Within PBEsol, a sheet of Ga2SeS (remark: doubtful) is found to have an E_vac − E_CBM of 3.83 eV.

Within LDA, O8Ru3W (No. 10) is found to have a calculated band-gap energy of 0.00 eV.

Within LDA, CoGe6Ni2 (No. 71) (remark: doubtful: it includes the strain energy of another functional's geometry) is found to have a formation enthalpy of -0.25 eV/atom.

Within PBE, AgTeTl (No. 62) (-0.8% biaxial strain in the (001) plane) is found to have a unit-cell parameter a of 8.692 Å, a cell length b of 4.894 Å, a length of lattice vector c of 8.153 Å, a crystallographic density D_x of 8.423 g/cm^3, a mean nearest-neighbour distance of 3.017 Å and a minimum first-shell distance around Ag of 2.843 Å. Experiment gives AgTeTl (Pnma) a = 8.775, b = 4.867, c = 7.763 Å (diffraction, on the paper's own axes).

A sheet of Hf3Se5S (+0.8% biaxial strain in its plane) was studied in SevenNet-l3i5+D3(BJ) (machine-learned potential), where its strain energy per atom equals 1.243 meV atom⁻¹ and its average in-plane stress (tensile positive) equals 0.619 N/m.

ordered CdS0.5Se0.5 (No. 156) was studied in PBEsol, where its unit-cell parameter a equals 4.217 Å, its length of lattice vector c equals 13.76 Å, its crystallographic density D_x equals 5.264 g/cm^3 and its mean nearest-neighbour distance equals 2.564 Å.

Within PBE, cubic gallium(III) nitride (at 3 GPa) is found to have a unit-cell parameter a of 4.524 Å, a crystallographic density D_x of 6.008 g/cm^3, a mean nearest-neighbour distance of 1.959 Å, a minimum first-shell distance around Ga of 1.959 Å, a distance from Ga to its farthest first-shell neighbor of 1.959 Å and a volume strain ε_V of -1.685 %. Experiment gives GaN (zincblende, F-43m) at ambient pressure a = 4.53 Å and a density of 6.095 g/cm³.

Ge3HfNi6Si3 (No. 187) was studied in PBEsol, where its atomic volume equals 12.6 Å³ per atom.

Within PET-MAD-S 1.6 (machine-learned potential), InPd5Sn (No. 160) (remark: without LO-TO splitting) is found to have a top zone-centre optical mode of 200 cm⁻¹.

L12 Fe3Pt (No. 221) (at 12 GPa) was studied in MEAM (force field), where its minimum optical phonon frequency ω_min at the Γ point (imaginary modes negative) equals 159.0 cm⁻¹.

Within PBEsol, ordered Ge0.5Sn0.5O2 (No. 47) is found to have an atomic volume of 10.9 Å³ per atom.

Within SevenNet-l3i5 (machine-learned potential), ordered Ta0.25Nb0.75As0.5P0.5 (No. 25) is found to have an incompressibility of 185 GPa.